Computed values

| formula | symmetry | system | experimental value | functional | remark | result |
|---|---|---|---|---|---|---|
| Nb3Mn8Al | P3m1 | -3% biaxial strain in the (0001) plane | - | PBE | - | ε⊥ (normal to the (0001) plane) 3.247 % |
| BaCuCoAs2 | I-4m2 | -1% biaxial strain in the (001) plane | - | MACE-MPA-0 (machine-learned potential) | - | strain energy per atom 0.802 meV/atom; average in-plane stress (tensile positive) -0.619 GPa |
| Ti2NbVN4 | Pmmm | -1% biaxial strain in the (001) plane | - | r2SCAN | - | electronic density of states near the Fermi level (within about 0.2 eV) 0.549 states/eV per atom; strain energy per atom 3.748 meV/atom; average in-plane stress (tensile positive) -6.036 GPa |
| Fe5Co4Pd | P4/m | -2.4% uniaxial strain along [110] | - | RPBE | - | net magnetic moment μ 2.1 μB per atom |
| alpha-Co | P63/mmc | - | - | PBEsol | without LO-TO splitting | highest phonon wavenumber at q = 0 (without LO–TO splitting) 269 cm^-1 |
| SnMoS4 | - | 2D sheet, +1% biaxial strain in its plane | - | PBEsol | - | electronic density of states near the Fermi level (within about 0.2 eV) 0.408 states/eV per atom; strain energy per atom 2.386 meV/atom; average in-plane stress σ2D (+ tensile, − compressive) 0.942 N/m |
| InS | - | sheet, +1.5% biaxial strain in its plane | - | PBE0@PBE | - | calculated lowest direct band-gap energy E_dir 3.255 eV |
| spinel FeCr2S4 | Fd-3m | at 4 GPa | FeCr2S4 (Fd-3m): net moment = 0.269 μB/atom (at 4.2 K, by magnetometry, on a single crystal) | PBE | - | net magnetic moment μ 0.3 μB per atom |
| Ag2S | Pn-3m | - | Ag2S (α, P21/c): band gap = 0.9 eV (bulk, approximate value) | LDA | - | calculated energy gap 1.8 eV |
| ordered AgCl0.25I0.75 | P3m1 | - | - | PET-MAD-S 1.6+D3(BJ) (machine-learned potential) | without LO-TO splitting | highest phonon wavenumber at q = 0 (without LO–TO splitting) 196 cm^-1 |
| 2H-SnS2 | P-3m1 | -1% uniaxial strain along [1-100] | unstrained SnS2 (CdI2 type, P-3m1): a = 3.65, c = 5.89 Å; unstrained SnS2 (P-3m1): density = 4.5 g/cm³ (288 to 298 K) | PBE+D3(BJ) | - | unit-cell edge length a 3.642 Å; unit-cell edge length c 5.819 Å; density ρ 4.514 g/cm³; mean distance to the closest neighbouring atom 2.570 Å; minimum first-shell distance around S 2.570 Å; maximum first-shell S–neighbour separation r_max 2.583 Å |
| Co6TiSiGe5 | P6mm | -1.5% uniaxial strain along [0001] | - | PBEsol | - | calculated energy gap 0.0 eV |
| Pb2SnHf3O9 | P-3m1 | - | - | PBEsol | - | V/N 14 Å³ per atom |
| sinoite (Si2N2O) | - | - | - | HSEsol | - | calculated lowest direct band-gap energy E_dir 6.467 eV |
| Co3ZnF8 | P2/m | - | - | PBE | - | unit-cell edge length a 4.736 Å; b-axis lattice constant 3.222 Å; unit-cell edge length c 9.472 Å; density ρ 4.529 g/cm³; mean distance to the closest neighbouring atom 2.033 Å; ∠(a, c) of the conventional cell 90.04 ° |
| ScY2AlN4 | Cmmm | - | - | PBEsol | - | calculated lowest direct band-gap energy E_dir 0.303 eV |
| ordered CuTe0.5Se0.5 | P-6m2 | - | - | PBE+U | - | calculated energy gap 0.0 eV |
| MoRu3 | P-6m2 | +3% uniaxial strain along [11-20] | - | PBE | - | unit-cell edge length c 8.685 Å; density ρ 11.49 g/cm³; mean distance to the closest neighbouring atom 2.672 Å; minimum first-shell distance around Mo 2.730 Å; maximum first-shell Mo–neighbour separation r_max 2.825 Å; ⟨ε⊥⟩ -0.828 % |
| In2GaP3 | P3m1 | - | - | PBEsol | - | calculated energy gap 0.4 eV |
| ordered Sn0.5Ge0.25Si0.25 | R3m | - | - | PET-MAD-S 1.6 (machine-learned potential) | - | Hill shear modulus 23.20 GPa; Hill-averaged Young's modulus 60.26 GPa; C11 76.05 GPa; C12 31.31 GPa; C13 33.35 GPa; C33 105.8 GPa |
| HfZrTi2O8 | I-4 | on the lattice of HfZrGe2O8 | - | PBE | - | low-frequency dielectric constant 31 |
| Mo2CuNiAl8 | P4/mmm | - | - | LDA (VWN) | - | electronic density of states near the Fermi level (within about 0.4 eV) 0.193 states/eV per atom |
| ScTe | P63/mmc | started as P63/mmc | - | PBE | - | electronic density of states near the Fermi level (within about 0.2 eV) 0.530 states/eV per atom |
| KScHf2O6 | C2/m | - | - | PBE | - | density ρ 5.540 g/cm³; mean distance to the closest neighbouring atom 2.073 Å; unit-cell edge length a 11.28 Å; b-axis lattice constant 5.682 Å; unit-cell edge length c 5.593 Å; ∠(a, c) of the conventional cell 116.1 ° |
| Sr2Pd2In | C2/c | +0.8% uniaxial strain along [001] | unstrained Sr2Pd2In (C2/c): volume = 25.54 Å³/atom (diffraction) | PET-OMat-S (machine-learned potential) | - | V/N 26 Å³ per atom |
| GeTiO3 | - | 2D sheet | - | r2SCAN | - | calculated energy gap 2.0 eV |
| rhombohedral In2O3 | - | - | In2O3 (Ia-3): optical gap = 3.7 eV | HSE06 | - | calculated lowest direct band-gap energy E_dir 2.474 eV |
| Ti2IrPtSi4 | Pm | +1.5% shear strain between [010] and [100] | - | vdW-DF-C09 | - | electronic density of states near the Fermi level (within about 0.2 eV) 0.443 states/eV per atom |
| SnGeSb4Se8 | Cm | - | - | PBEsol | - | unit-cell edge length a 12.76 Å; b-axis lattice constant 5.672 Å; unit-cell edge length c 11.46 Å; density ρ 5.785 g/cm³; mean distance to the closest neighbouring atom 2.680 Å; ∠(a, c) of the conventional cell 114.9 ° |
| SnPtS4 | - | 2D sheet, +2% uniaxial strain along a shortest lattice vector | - | HSE06 | - | calculated energy gap 2.2 eV |
| IrCoGe | P63/mmc | at 6 GPa | - | optB88-vdW | - | electronic density of states near the Fermi level (within about 0.2 eV) 0.674 states/eV per atom |
| ordered W0.5Mo0.5Se2 | - | 2D sheet, +1.2% uniaxial strain in its plane, at right angles to a shortest lattice vector | - | PBE | - | calculated lowest direct band-gap energy E_dir 1.530 eV |